Simulation summary

HSE06 gives ε-VO(PO4) (space group Cc, #9) an optical permittivity ε_opt of 3.78, a RI of 1.95, a refractive index anisotropy (Δn) of 0.113, a reflectance in the transparent region below the gap of 0.103 and an electronic contribution to the polarizability of 9.40 Å³ per formula unit. HSE06 predicts that CaV2O6 (space group C2/m, #12) has an optical permittivity ε_opt of 4.29, a RI of 2.07, a refractive index anisotropy (Δn) of 0.285, a reflectance in the transparent region below the gap of 0.122 and an electronic contribution to the polarizability of 13.8 Å³ per formula unit. r2SCAN+U and PBEsol+U predicts that CoGe (space group Pnma, #62) has an optical permittivity ε_opt of 31.6, an ionic contribution to the dielectric constant of 13.1, a RI of 5.62, a refractive index anisotropy (Δn) of 0.774, a reflectance in the transparent region below the gap of 0.487 and an electronic contribution to the polarizability of 5.96 Å³ per formula unit. HSE06 predicts that La2ScInO6 (space group P21/c, #14) has an optical permittivity ε_opt of 4.23, a RI of 2.06, a refractive index anisotropy (Δn) of 0.037, a reflectance in the transparent region below the gap of 0.120 and an electronic contribution to the polarizability of 17.0 Å³ per formula unit. HSE06 predicts that BaCuCrS3 (space group Cmcm, #63) has an optical permittivity ε_opt of 7.88, a RI of 2.81, a refractive index anisotropy (Δn) of 0.509, a reflectance in the transparent region below the gap of 0.225 and an electronic contribution to the polarizability of 20.0 Å³ per formula unit. HSE06 gives C5H9N2O8Y (space group C2221, #20) an optical permittivity ε_opt of 2.41, a RI of 1.55, a refractive index anisotropy (Δn) of 0.068, a reflectance in the transparent region below the gap of 0.047 and an electronic contribution to the polarizability of 19.5 Å³ per formula unit. HSE06 predicts that NpBr3 (space group P63/m) has an optical permittivity ε_opt of 4.48, a RI of 2.12, a refractive index anisotropy (Δn) of 0.066, a reflectance in the transparent region below the gap of 0.128 and an electronic contribution to the polarizability of 15.3 Å³ per formula unit. HSE06 predicts that Cu2HgSiSe2S2 (space group Fmm2, #42) has an optical permittivity ε_opt of 7.61, a RI of 2.76, a refractive index anisotropy (Δn) of 0.223, a reflectance in the transparent region below the gap of 0.219 and an electronic contribution to the polarizability of 27.4 Å³ per formula unit. r2SCAN+U and HSE06 gives HfVSi2O7 (space group C2, #5) an optical permittivity ε_opt of 3.21, an ionic contribution to the dielectric constant of 5.37, a RI of 1.79, a refractive index anisotropy (Δn) of 0.051, a reflectance in the transparent region below the gap of 0.080 and an electronic contribution to the polarizability of 13.0 Å³ per formula unit. HSE06 predicts that KGd(CO3)F2 (space group Fddd, #70) has an optical permittivity ε_opt of 2.54, a RI of 1.59, a refractive index anisotropy (Δn) of 0.106, a reflectance in the transparent region below the gap of 0.052 and an electronic contribution to the polarizability of 8.61 Å³ per formula unit. HSE06 predicts that hydrophilite (CaCl2) has an optical permittivity ε_opt of 2.65, a RI of 1.63, a refractive index anisotropy (Δn) of 0.022, a reflectance in the transparent region below the gap of 0.057 and an electronic contribution to the polarizability of 6.94 Å³ per formula unit. Experiment gives it a refractive index of 1.605 (hydrophilite, at 589 nm). r2SCAN+U and HSE06 predicts that AlVAsO6 (space group P42nm) has an optical permittivity ε_opt of 4.82, an ionic contribution to the dielectric constant of 16.0, a RI of 2.20, a refractive index anisotropy (Δn) of 0.146, a reflectance in the transparent region below the gap of 0.140 and an electronic contribution to the polarizability of 11.1 Å³ per formula unit. HSE06 gives YSiS3 (space group P21/c) an optical permittivity ε_opt of 5.97, a RI of 2.44, a refractive index anisotropy (Δn) of 0.028, a reflectance in the transparent region below the gap of 0.176 and an electronic contribution to the polarizability of 15.9 Å³ per formula unit. r2SCAN and HSE06 predicts that TlCu2O2 (space group Imma, #74) has an optical permittivity ε_opt of 7.09, an ionic contribution to the dielectric constant of 6.26, a RI of 2.66, a refractive index anisotropy (Δn) of 0.345, a reflectance in the transparent region below the gap of 0.206 and an electronic contribution to the polarizability of 12.0 Å³ per formula unit. r2SCAN+U and HSE06 predicts that PbFe3(P2O7)2 (space group P21/c, #14) has an optical permittivity ε_opt of 3.12, an ionic contribution to the dielectric constant of 9.05, a RI of 1.77, a refractive index anisotropy (Δn) of 0.031, a reflectance in the transparent region below the gap of 0.077 and an electronic contribution to the polarizability of 26.0 Å³ per formula unit. r2SCAN predicts that SrTa2O3(PO4)2 (space group R-3m, #166) (remark: has imaginary modes) has an optical permittivity ε_opt of 3.49, a RI of 1.87, a refractive index anisotropy (Δn) of 0.084, a reflectance in the transparent region below the gap of 0.092, an electronic contribution to the polarizability of 24.1 Å³ per formula unit and a max. polar LO freq. of 1222 cm⁻¹. HSE06 gives InGeSbO6 (space group P42nm, #102) an optical permittivity ε_opt of 3.98, a RI of 2.00, a refractive index anisotropy (Δn) of 0.085, a reflectance in the transparent region below the gap of 0.110 and an electronic contribution to the polarizability of 12.0 Å³ per formula unit. r2SCAN+U and HSE06 predicts that CoGe(BO3)2 (space group R-3, #148) has an optical permittivity ε_opt of 3.43, an ionic contribution to the dielectric constant of 5.17, a RI of 1.85, a refractive index anisotropy (Δn) of 0.100, a reflectance in the transparent region below the gap of 0.089 and an electronic contribution to the polarizability of 9.34 Å³ per formula unit. HSE06 predicts that CuSeO4·H2O (space group P-1, #2) has an optical permittivity ε_opt of 2.97, a RI of 1.72, a refractive index anisotropy (Δn) of 0.150, a reflectance in the transparent region below the gap of 0.071 and an electronic contribution to the polarizability of 9.14 Å³ per formula unit. As measured, it has a refractive index of 1.708 (at 589 nm, least principal value). r2SCAN and HSE06 predicts that Gd2HfO5 (space group Pnma, #62) has an optical permittivity ε_opt of 3.75, an ionic contribution to the dielectric constant of 10.4, a RI of 1.94, a refractive index anisotropy (Δn) of 0.020, a reflectance in the transparent region below the gap of 0.102 and an electronic contribution to the polarizability of 13.4 Å³ per formula unit. HSE06 gives 2H-SrNiO3 an optical permittivity ε_opt of 5.30, a RI of 2.30, a refractive index anisotropy (Δn) of 0.762, a reflectance in the transparent region below the gap of 0.156 and an electronic contribution to the polarizability of 8.34 Å³ per formula unit. HSE06 predicts that BaCrF6 (space group C2/m, #12) has an optical permittivity ε_opt of 2.54, a RI of 1.59, a refractive index anisotropy (Δn) of 0.054, a reflectance in the transparent region below the gap of 0.052 and an electronic contribution to the polarizability of 9.01 Å³ per formula unit. HSE06 predicts that CaHfSiO5 (space group C2/c, #15) has an optical permittivity ε_opt of 3.20, a RI of 1.79, a refractive index anisotropy (Δn) of 0.058, a reflectance in the transparent region below the gap of 0.080 and an electronic contribution to the polarizability of 10.2 Å³ per formula unit. r2SCAN predicts that barium chlorapatite (Ba5(PO4)3Cl) has an optical permittivity ε_opt of 2.94, an ionic contribution to the dielectric constant of 7.15, a RI of 1.72, a refractive index anisotropy (Δn) of 0.001, a reflectance in the transparent region below the gap of 0.069 and an electronic contribution to the polarizability of 33.1 Å³ per formula unit. Measurements on it find a refractive index of 1.696 (at 589 nm, in the basal plane).